DFT results

r²SCAN gives Co4P4SeS3 [R3, no. 146] (biaxial ε_∥ = +1.2%, (10-10) plane) a cell parameter along the c axis of 9.525 Å, a ρ_calc of 5.378 g/cm3, an average distance from each atom to its closest neighbor of 2.205 Å, a shortest Co nearest-neighbour distance of 2.215 Å, a first-shell Co bond distance (max.) of 2.346 Å and a perpendicular strain ε_⊥ along the (10-10) normal of -0.516 %.
r²SCAN gives CuAu-ordered CuInS2 (biaxial ε_∥ = +3%, (100) plane) a cell parameter along the c axis of 5.653 Å, a ρ_calc of 4.574 g/cm3, an average distance from each atom to its closest neighbor of 2.385 Å, a shortest S nearest-neighbour distance of 2.339 Å, a first-shell S bond distance (max.) of 2.526 Å and a perpendicular strain ε_⊥ along the (100) normal of -2.224 %. In the lab, unstrained CuInS2 (chalcopyrite, I-42d) shows a density of 4.75 g/cm³. In the lab, unstrained CuInS2 (P-4m2) shows a = 3.932, c = 5.498 Å (single crystal, single-crystal X-ray diffraction).
r²SCAN gives GaAl3N3As [P3m1] (-2.4% biaxial strain in the (0001) plane) (remark: doubtful: the k-mesh, or the interpolation on it, may be too coarse) a cell parameter along the c axis of 11.35 Å and a perpendicular strain ε_⊥ along the (0001) normal of 2.379 %.
r²SCAN gives CsAuF6 [R-3, no. 148] (biaxial ε_∥ = -3%, (10-10) plane) a cell parameter along the c axis of 7.732 Å, a ρ_calc of 5.397 g/cm3, an average distance from each atom to its closest neighbor of 2.051 Å, a shortest F nearest-neighbour distance of 1.909 Å, a first-shell F bond distance (max.) of 1.911 Å and a perpendicular strain ε_⊥ along the (10-10) normal of 1.937 %. Experimentally, unstrained CsAuF6 (R-3) has c = 8 Å (powder XRD).
r²SCAN+rVV10 gives NiRe2O8 [P-3m1] (remark: doubtful) a cell parameter along the c axis of 5.980 Å. Measurements on it find a = 5.669, c = 6.144 Å (trigonal).
r²SCAN predicts that GaAlN2 [P4/mmm, no. 123] (+1.5% uniaxial deformation along [100]) has a cell parameter along the c axis of 4.109 Å, a ρ_calc of 5.796 g/cm3, an average distance from each atom to its closest neighbor of 2.054 Å, a shortest Ga nearest-neighbour distance of 2.054 Å, a first-shell Ga bond distance (max.) of 2.085 Å and an average strain perpendicular to the loading direction of -0.270 %.
r²SCAN predicts that Cs2PbI2At2 [I4/mmm, no. 139] (P = 1.5 GPa) (remark: doubtful: two programs disagree under PBEsol) has a cell parameter along the c axis of 18.99 Å.
r²SCAN predicts that Ti2AlC [R-3m, no. 166] (biaxial ε_∥ = -1.5%, (11-20) plane) has a cell parameter along the c axis of 20.35 Å, a ρ_calc of 4.115 g/cm3, an average distance from each atom to its closest neighbor of 2.270 Å, a shortest C nearest-neighbour distance of 2.079 Å, a first-shell C bond distance (max.) of 2.103 Å and a perpendicular strain ε_⊥ along the (11-20) normal of 0.606 %. In the lab, unstrained Ti2AlC (P63/mmc) shows a density of 4.11 g/cm³.
HSE06 gives chalcopyrite CuAlTe2 (biaxial ε_∥ = -1.5%, (100) plane) a cell parameter along the c axis of 11.83 Å, a ρ_calc of 5.262 g/cm3, an average distance from each atom to its closest neighbor of 2.600 Å, a shortest Te nearest-neighbour distance of 2.593 Å, a first-shell Te bond distance (max.) of 2.623 Å and a perpendicular strain ε_⊥ along the (100) normal of 1.632 %. In experiments on unstrained CuAlTe2 (I-42d), a = 5.96, c = 11.78 Å (experimental value quoted from Hahn et al.). In experiments on unstrained CuAlTe2 (chalcopyrite, I-42d), the density is 5.5 g/cm³.
r²SCAN gives PdPtH6 [R-3] (+0.8% biaxial strain in the (10-10) plane) a cell parameter along the c axis of 11.61 Å, a ρ_calc of 7.407 g/cm3, an average distance from each atom to its closest neighbor of 1.681 Å, a shortest Pd nearest-neighbour distance of 1.720 Å, a first-shell Pd bond distance (max.) of 1.724 Å and a perpendicular strain ε_⊥ along the (10-10) normal of -0.584 %.
r²SCAN predicts that YPd2Ge2 [I4/mmm] (-0.5% uniaxial strain along [100]) has a cell parameter along the c axis of 10.15 Å, a ρ_calc of 8.170 g/cm3, an average distance from each atom to its closest neighbor of 2.613 Å, a shortest Y nearest-neighbour distance of 3.228 Å, a first-shell Y bond distance (max.) of 3.312 Å and an average strain perpendicular to the loading direction of 0.153 %.
r²SCAN gives 9R perovskite BaSiO3 (biaxial ε_∥ = -1.2%, (11-20) plane) a cell parameter along the c axis of 19.73 Å, a ρ_calc of 6.091 g/cm3, an average distance from each atom to its closest neighbor of 1.994 Å, a shortest Si nearest-neighbour distance of 1.780 Å, a first-shell Si bond distance (max.) of 1.854 Å and a perpendicular strain ε_⊥ along the (11-20) normal of 0.652 %. In experiments on unstrained BaSiO3 (orthorhombic, P212121), the density is 4.399 g/cm³ (298 K).
r²SCAN predicts that HfTiCu [I4mm, no. 107] (+1.5% uniaxial deformation along [100]) has a cell parameter along the c axis of 10.73 Å, a ρ_calc of 9.476 g/cm3, an average distance from each atom to its closest neighbor of 2.728 Å, a shortest Ti nearest-neighbour distance of 2.659 Å, a first-shell Ti bond distance (max.) of 3.393 Å and an average strain perpendicular to the loading direction of -0.490 %.
HSE06 gives ZnS [P3m1, no. 156] (biaxial ε_∥ = -1.5%, (10-10) plane) a cell parameter along the c axis of 24.71 Å, a ρ_calc of 4.124 g/cm3, an average distance from each atom to its closest neighbor of 2.332 Å, a shortest S nearest-neighbour distance of 2.330 Å, a first-shell S bond distance (max.) of 2.344 Å and a perpendicular strain ε_⊥ along the (10-10) normal of 1.239 %. In experiments on unstrained ZnS (α, hexagonal, P63mc), the density is 3.98 g/cm³.
r²SCAN predicts that Ta2WO8 [Cm, no. 8] (remark: doubtful: two programs disagree under PBEsol) has a cell parameter along the c axis of 3.890 Å.
HSE06+D3 predicts that Te2Se [P63mc, no. 186] (+2% uniaxial deformation along [1-100]) has a cell parameter along the c axis of 12.57 Å, a ρ_calc of 6.151 g/cm3, an average distance from each atom to its closest neighbor of 2.865 Å, a shortest Te nearest-neighbour distance of 2.812 Å, a first-shell Te bond distance (max.) of 2.988 Å and an average strain perpendicular to the loading direction of -0.600 %.